{"formula": "As3N5", "sg": "Imm2, no. 44", "case": "ε_biax = -2.4% in the (100) plane", "xc": "SevenNet-0 (machine-learned potential)", "cell volume per atom [A^3/atom]": 11.5}
{"formula": "Pb2Zn2S3Se", "sg": "P3m1", "xc": "AM05+U", "cell volume per atom [A^3/atom]": 26.1}
{"formula": "barium strontium zirconium oxide (Ba2SrZr3O9)", "sg": "Cmmm, no. 65", "xc": "RPBE", "calculated energy gap [eV]": 3.35}
{"formula": "MgSb2O6 (magnesium antimonate)", "sg": "P42/mnm, no. 136", "case": "ε_biax = +1.5% in the (001) plane", "xc": "PBE0@PBE", "calculated energy gap [eV]": 3.33, "expt.": "unstrained MgSb2O6 (P42/mnm): optical gap = 4.3 eV (powder, optical)"}